With GGA-PBE, we obtain for a vanadium substitutional on W (site 2 of 2) in ordered W0.75Mo0.25Se2 (Imm2, orthorhombic) (substituted fraction x = 1/6) (remark: doubtful: the moment doesn't fit the electron count, so bands are partly filled on this k-mesh) a total spin magnetic moment of the cell of 0.652 μ_B and a largest atomic spin magnetic moment of 0.508 μ_B.

With r²SCAN, we obtain for PbCsBr2Cl (P4/mmm, tetragonal) (remark: doubtful: the cell and its end members may not have kept one structure) a ΔH_mix relative to CsPbBr3 (Pm-3m) and CsPbCl3 (Pm-3m) of 1.293 meV per atom.

Calculations on Ta_Sn in TiSnBa2O6 (Fm-3m, cubic) (substituted fraction x = 1/4) with LDA (remark: doubtful: it includes the strain energy of another functional's geometry) yield an energy of substitution of -3.55 eV.

With MACE-MPA-0+D3(BJ) (machine-learned potential), we obtain for the (100) surface plane of ordered Cd0.2Zn0.8Se (I-4m2, tetragonal) (8.2 Å thick layer) a surface energy γ of 0.52 J/m2.

Calculations on Ga9RbCs2 (I-4m2, tetragonal) with PET-OMat-S (machine-learned potential) yield a stiffness matrix element C44 of 21.54 GPa, a largest normal-mode wavenumber at the simulation cell's Brillouin-zone center of 233.4 cm⁻¹, a ΔH_mix relative to RbGa3 (I-4m2) and CsGa3 (I-4m2) of -2.409 meV per atom, a ν (Hill average) of 0.200, a speed of sound (longitudinal, polycrystalline) of 3.363 km/s and a v_t (polycrystal) of 2.060 km/s.

With PBE0@PBE, we obtain for AgNO2 (Imm2, orthorhombic) a calculated band-gap energy of 3.49 eV.

With GGA-PBEsol, we obtain for a (100) film of TiPt (about 9 Å thick, with Ni for the outermost Pt) a mean density of states in a window of roughly ±0.2 eV centred on E_F of 1.267 states/eV per atom.

Calculations on neutral Ru_Al in Al2Ru2LaB (P4/mmm, tetragonal) (supercell size: 24 atoms, reference: pure elements) with GGA-PBEsol (remark: doubtful: it includes the strain energy of another functional's geometry) yield a defect formation enthalpy ΔH_f of 2.48 eV.

Calculations on Al_Ge in beta-Ge3N4 (P6_3/m, hexagonal) (substituted fraction x = 1/12) with PBE+D3(BJ) (remark: doubtful: it includes the strain energy of another functional's geometry) yield an energy of substitution of -1.46 eV.

With r²SCAN, we obtain for a nanosheet of WSe2 an ionization potential (IP) of 5.34 eV.

With r²SCAN, we obtain for neutral V_Hf in ordered Hf0.25Ti0.75O2 (P-4m2, tetragonal) (supercell size: 48 atoms) a total spin magnetic moment of the cell of 4 μ_B and a largest atomic spin magnetic moment of 0.711 μ_B.

Calculations on the (111) surface plane of fluorite-type CoSi2 (15.5 Å thick layer) with GGA-PBEsol yield a mean density of states in a window of roughly ±0.2 eV centred on E_F of 0.482 states/eV per atom.

Calculations on the (110) surface of Sc3In2N5 (C2/m) (9.1 Å film) with PBE0+D3(BJ) yield a calculated band-gap energy of 2.31 eV.

Calculations on the (100) surface of NaAlSi (P4/nmm) (8.2 Å film) with r²SCAN yield an ionization potential (IP) of 3.39 eV.

With PET-MAD-S 1.6+D3(BJ) (machine-learned potential), we obtain for rock-salt RbF (Fm-3m) an atomic volume of 21.9 Å^3/atom. Experiment gives it a volume of 22.43 Å³/atom (diffraction).

Calculations on In2Al2SbPAs2 (Pm) with r²SCAN yield a ΔE_f of -0.42 eV atom⁻¹.